Simulation summary

## O$_8$Si$_3$Ti (space group C2, No. 5)
DFT (PBEsol) results
remark: doubtful
m$_e$*: 5.99 m0

## MoS$_2$Se$_2$W (space group Pm, No. 6), (001) biaxial strain, ε = +3%
DFT-LDA results
remark: doubtful
m$_e$*: 0.51 m0

## smithsonite (zinc(II) carbonate), +1.6% biaxial strain in (0001), no Poisson relaxation
r2SCAN meta-GGA results
m$_e$*: 0.66 m0

## Suzuki phase F$_8$Li$_6$Mg
DFT (PBEsol) results
m$_e$*: 0.74 m0

## Ba2SrZr3O9 (space group Cmmm)
DFT-LDA results
m$_e$*: 0.48 m0

## ClLiPY (space group R3m, No. 160), (0001) biaxial strain, ε = +1.5%
AM05 results
m$_e$*: 0.81 m0

## zinc monoxide (space group P4$_2$/mnm, No. 136), (001) biaxial strain, ε = +3%
r2SCAN meta-GGA results
m$_e$*: 0.20 m0
measured: unstrained ZnO (P63mc): electron mass = 0.24 mₑ

## GeSi2O6 (space group C222), at 6 GPa
DFT-LDA results
m$_e$*: 0.90 m0

## NaSbSeTe (space group P3m1, No. 156)
DFT (PBE) results
remark: doubtful: it relaxed to a cell whose proportions differ from the given one's by over 8%
m$_e$*: 0.24 m0

## LaLuO3 (space group P21/m), +1% biaxial strain in the (001) plane
DFT (PBEsol) results
remark: doubtful
m$_e$*: 1.41 m0

## molybdic anhydride, 2D sheet, +1.5% in-plane biaxial strain
PBE+SOC results
remark: doubtful: the result may have an error that comes from the set-up or the analysis
m$_e$*: 0.80 m0

## AlInN$_5$Sc$_3$ (space group Cm, No. 8), (100) biaxial strain, ε = +3.6%
DFT (PBEsol) results
m$_e$*: 0.51 m0

## As$_2$S$_3$Sb$_2$SeTe$_2$, 2D sheet
AM05 results
m$_e$*: 0.27 m0

## Cu2ScGaO4 (space group P-3m1)
DFT-LDA results
m$_e$*: 0.47 m0

## hafnium zirconate (space group Pmn2$_1$, No. 31), pressurized to 20 GPa
SCAN results
m$_e$*: 0.68 m0

## cubic Ba2BiTaO6 (space group Fm-3m), +1.5% uniaxial strain along [001], other dimensions held
DFT (PBE) results
m$_e$*: 0.65 m0